C8H8Br4 (P21/c) / HSE06+D3(BJ) / mean atomic volume 13.1 Å^3/atom [experiment: volume 13.40 Å³/atom (173 K, diffraction)]
rhombohedral Al5NPAs3 (R3m), at 3 gigapascals / r2SCAN / mean atomic volume 19.1 Å^3/atom
rhombohedral Mg4Pt2PdAu (R-3m) / rev-vdW-DF2 (remark: doubtful: the cell isn't fully relaxed) / mean atomic volume 16.3 Å^3/atom
Gd4SnPTe2 (P2/m) / SevenNet-0 (machine-learned potential) / mean atomic volume 29.1 Å^3/atom
monoclinic InGaAl4Sb4As2 (Cm) / r2SCAN / mean atomic volume 28.1 Å^3/atom
tetragonal Rh3IrAl4 (P4/mmm) / HSE12s / mean atomic volume 13.0 Å^3/atom
cubic perovskite BaTiO3 / PET-OMat-S (machine-learned potential) / mean atomic volume 13.1 Å^3/atom [experiment: volume 12.86 Å³/atom (diffraction)]
orthorhombic Cd4Hg4Se7Te (Pmm2) / PET-OMat-S (machine-learned potential) / mean atomic volume 31.1 Å^3/atom
NiAs-type BaO (P63/mmc) / HSE06 / mean atomic volume 20.4 Å^3/atom
tetragonal Hf4CN (I4_1md) / r²SCAN+rVV10 / mean atomic volume 15.7 Å^3/atom
tetragonal ordered Hf0.8Zr0.2Ni (P4/mmm) / r2SCAN / mean atomic volume 15.8 Å^3/atom
C4Cl6 (C2/m) / LDA / mean atomic volume 22.1 Å^3/atom